In experiments on C5H6N2O5 (P-1), a = 5.899, b = 6.929, c = 9.592 Å (single crystal, 298 K, single-crystal X-ray diffraction, on the paper's own axes).
Task: estimate the rVV10 result for C5H6N2O5 (space group P-1).
Answer: lattice constant a 5.833 Å, lattice constant b 6.668 Å, lattice constant c 9.470 Å, density 1.762 g/cm³, mean distance to the nearest neighbour 1.124 Å and shortest distance from N to its first shell of neighbours 1.043 Å

Q: What does vdW-DF2 give for tetragonal Fe-Pt-Ni-Cu compound FePtNiCu (space group I-4m2, No. 119)?
A: The density of states within about 0.2 eV of the Fermi level is 0.561 states/eV per atom, the mean Fermi velocity is 4.135 10⁵ m/s, the spin polarisation near the Fermi level is -42.24 % and the largest spin moment on one atom is 2.979 μB.

Q: What does SG4 give for orthorhombic copper gallium aluminum selenide Cu2GaAlSe4 (space group Aem2, No. 39) (+2.4% biaxial strain in the (001) plane)?
A: The volume is 21.8 Å³/atom.

Q: What does SevenNet-l3i5 (machine-learned potential) give for cubic Sc-Ta compound ScTa3 (space group Fm-3m, No. 225)?
A: The shear modulus (Hill average) is 11.80 GPa, the Young's modulus (Hill average) is 34.45 GPa, the elastic constant C11 is 148.7 GPa, the elastic constant C12 is 137.1 GPa, the elastic constant C44 is 18.88 GPa and the Poisson's ratio (Hill average) is 0.459.

Q: What does vdW-DF-cx give for SrIrIn (space group Pnma)?
A: The density of states within about 0.4 eV of the Fermi level is 0.458 states/eV per atom.

Task: estimate the DFT (r2SCAN) result for stannite-type CdCu2SnTe4 (+2% uniaxial strain along [110]).
Answer: mean transverse strain -0.597 %

Q: What does BEEF-vdW give for monoclinic Zr-Pt-Ni-Pd compound ZrPtNi3Pd (space group Cm, No. 8) (Cm order with 42% unlike pairs) (remark: doubtful: it includes the strain energy of another functional's geometry)?
A: The energy relative to the R3m order is -5.782 meV/atom.

Task: estimate the DFT (r2SCAN) result for cubic Ta-Au compound TaAu3 (space group Pm-3m, No. 221).
Answer: density of states within about 0.2 eV of the Fermi level 1.640 states/eV per atom, mean Fermi velocity 2.249 10⁵ m/s, elastic constant C11 174.4 GPa, elastic constant C12 184.7 GPa and elastic constant C44 5.77 GPa